{"compound": "KPbSbBr6", "space_group": "P-31c", "method": "r2SCAN+rVV10 shifted to the HSE06 gap", "refractive index at 589 nm (across c)": 2.22, "refractive index at 589 nm (along c)": 2.19}
{"compound": "Rb3OsO5", "space_group": "Cmcm", "method": "r2SCAN shifted to the HSE06 gap", "refractive index at 589 nm (along a)": 2.21, "refractive index at 589 nm (along b)": 1.85, "refractive index at 589 nm (along c)": 1.82}
{"compound": "K(NH3)2Cl", "space_group": "C2/c", "method": "r2SCAN+rVV10 shifted to the HSE06 gap", "refractive index at 589 nm (at 15° from a)": 1.56, "refractive index at 589 nm (along b)": 1.57, "refractive index at 589 nm (at 41° from c)": 1.59}
{"compound": "Cs2Cu2TiSe4", "space_group": "P42/mcm", "method": "r2SCAN+rVV10 shifted to the HSE06 gap", "refractive index at 589 nm (across c)": 2.68, "refractive index at 589 nm (along c)": 2.43}
{"compound": "CaMgSi2O6", "space_group": "C2/c", "experiment": "refractive index 1.695 (powder, white light)", "method": "r2SCAN shifted to the HSE06 gap", "refractive index at 589 nm (at 4° from a)": 1.60, "refractive index at 589 nm (along b)": 1.61, "refractive index at 589 nm (nearly perpendicular to the ab plane)": 1.62}
{"compound": "Ca2Co2B2P4O16(OH)2·4H2O", "space_group": "P-1", "method": "r2SCAN+U shifted to the HSE06 gap", "refractive index at 589 nm (at 55° from b)": 1.60, "refractive index at 589 nm (at 35° from c)": 1.61, "refractive index at 589 nm (at 13° from a)": 1.63}
{"compound": "C4H3AgN2O", "space_group": "P21/c", "method": "r2SCAN+rVV10 shifted to the HSE06 gap", "refractive index at 589 nm (nearly perpendicular to the bc plane)": 1.78, "refractive index at 589 nm (along b)": 2.00, "refractive index at 589 nm (at 8° from c)": 2.22}
{"compound": "sodium hexasulfide", "space_group": "P21/c", "method": "r2SCAN shifted to the HSE06 gap", "refractive index at 589 nm (at 30° from c)": 2.32, "refractive index at 589 nm (along b)": 3.64, "refractive index at 589 nm (at 41° from a)": 3.20}